{"formula": "Li2HgSiSSe3", "sg": "P1", "case": "P1 order with 67% unlike pairs", "xc": "HSE06 hybrid DFT", "density [g/cm³]": 4.526, "mean distance to the nearest neighbour [Å]": 2.326}
{"formula": "Mg₃ErTe₄", "sg": "Cmmm", "xc": "DFT (PBEsol)", "density [g/cm³]": 5.734, "mean distance to the nearest neighbour [Å]": 2.969, "lattice constant a [Å]": 8.496, "lattice constant b [Å]": 12.04, "lattice constant c [Å]": 4.250, "mean distance from the Er site to its 6 nearest neighbours [Å]": 3.077}
{"formula": "CsRbMnF₅", "sg": "Pmmm", "xc": "HSE06 hybrid DFT", "density [g/cm³]": 3.655, "mean distance to the nearest neighbour [Å]": 2.203, "lattice constant a [Å]": 4.229, "lattice constant b [Å]": 6.088, "lattice constant c [Å]": 6.499, "mean distance from the Cs site to its 10 nearest neighbours [Å]": 3.175}
{"formula": "PbSn₂ZnS₄", "sg": "P4mm", "xc": "r2SCAN meta-GGA", "density [g/cm³]": 5.588, "mean distance to the nearest neighbour [Å]": 2.607, "lattice constant a [Å]": 4.068, "lattice constant c [Å]": 11.46, "mean distance from the S site to its 6 nearest neighbours [Å]": 2.877}
{"formula": "Co2Si-type Sr₂Ge", "experimental value": "a = 8.153, b = 5.166, c = 9.593 Å (diffraction, on the paper's own axes)", "xc": "r2SCAN meta-GGA", "density [g/cm³]": 4.071, "mean distance to the nearest neighbour [Å]": 3.208, "lattice constant a [Å]": 8.158, "lattice constant b [Å]": 5.169, "lattice constant c [Å]": 9.592, "mean distance from the Ge site to its 9 nearest neighbours [Å]": 3.417}
{"formula": "Ni₂CuAl₄", "sg": "R3̄m", "xc": "r2SCAN meta-GGA", "density [g/cm³]": 4.625, "mean distance to the nearest neighbour [Å]": 2.406, "lattice constant a [Å]": 3.819, "lattice constant c [Å]": 24.64, "mean distance from the Al site to its first shell of neighbours [Å]": 2.607}
{"formula": "CsI₃", "sg": "R3̄m", "experimental value": "CsI3 (Pnma): density = 4.47 g/cm³", "xc": "HSE06 hybrid DFT", "density [g/cm³]": 2.801, "mean distance to the nearest neighbour [Å]": 3.165, "lattice constant a [Å]": 6.359, "lattice constant c [Å]": 26.08, "mean distance from the I site to its first shell of neighbours [Å]": 2.906}
{"formula": "Cu5In4", "sg": "I4/mmm", "xc": "r2SCAN meta-GGA", "density [g/cm³]": 8.613, "mean distance to the nearest neighbour [Å]": 2.622, "lattice constant a [Å]": 8.598, "lattice constant c [Å]": 4.053, "mean distance from the In site to its 12 nearest neighbours [Å]": 2.952}
{"formula": "orthorhombic FeS₂", "experimental value": "density = 4.85 g/cm³ (marcasite, specific gravity), a = 4.447, b = 5.429, c = 3.385 Å (marcasite, single crystal, 160 K, Pnnm setting, single-crystal X-ray diffraction, on the paper's own axes)", "xc": "r2SCAN meta-GGA", "density [g/cm³]": 4.929, "mean distance to the nearest neighbour [Å]": 2.213, "lattice constant a [Å]": 4.428, "lattice constant b [Å]": 5.401, "lattice constant c [Å]": 3.380, "mean distance from the S site to its 4 nearest neighbours [Å]": 2.232}
{"formula": "MgNi₃O₄", "sg": "Pm3̄n", "xc": "r2SCAN meta-GGA", "density [g/cm³]": 5.961, "mean distance to the nearest neighbour [Å]": 1.920, "lattice constant a [Å]": 5.281, "mean distance from the Mg site to its 8 nearest neighbours [Å]": 2.287}
{"formula": "WAs2", "sg": "C2/m", "experimental value": "a = 9.079, b = 3.318, c = 7.692 Å (on the paper's own axes)", "xc": "r2SCAN meta-GGA", "density [g/cm³]": 11.21, "mean distance to the nearest neighbour [Å]": 2.522, "lattice constant a [Å]": 8.453, "lattice constant b [Å]": 4.547, "lattice constant c [Å]": 5.711, "β of the conventional cell [°]": 115.8}
{"formula": "AuIn₃As₂S₂", "sg": "P4̄m2", "xc": "DFT (PBEsol)", "density [g/cm³]": 6.067, "mean distance to the nearest neighbour [Å]": 2.547, "lattice constant a [Å]": 4.218, "lattice constant c [Å]": 11.62, "mean distance from the Au site to its 4 nearest neighbours [Å]": 2.493}
{"formula": "Ta₄BC", "sg": "P4/mbm", "xc": "r2SCAN meta-GGA", "density [g/cm³]": 15.60, "mean distance to the nearest neighbour [Å]": 2.372, "lattice constant a [Å]": 5.665, "lattice constant c [Å]": 9.905, "mean distance from the Ta site to its first shell of neighbours [Å]": 2.752}
{"formula": "CrFe₃", "sg": "P6̄m2", "xc": "DFT (PBEsol)", "density [g/cm³]": 8.959, "mean distance to the nearest neighbour [Å]": 2.393, "lattice constant a [Å]": 2.446, "lattice constant c [Å]": 7.851, "shortest distance from Fe to another atom [Å]": 2.375}
{"formula": "BaAl₂SnO₆", "sg": "P4/mmm", "xc": "r2SCAN meta-GGA", "density [g/cm³]": 6.323, "mean distance to the nearest neighbour [Å]": 2.005, "lattice constant a [Å]": 3.801, "lattice constant c [Å]": 7.379, "mean distance from the Sn site to its 12 nearest neighbours [Å]": 2.552}
{"formula": "InNaS", "sg": "R-3m", "xc": "r2SCAN meta-GGA", "density [g/cm³]": 3.413, "mean distance to the nearest neighbour [Å]": 2.594, "lattice constant a [Å]": 6.548, "lattice constant c [Å]": 26.71, "mean distance from the Na site to its 2 nearest neighbours [Å]": 2.532}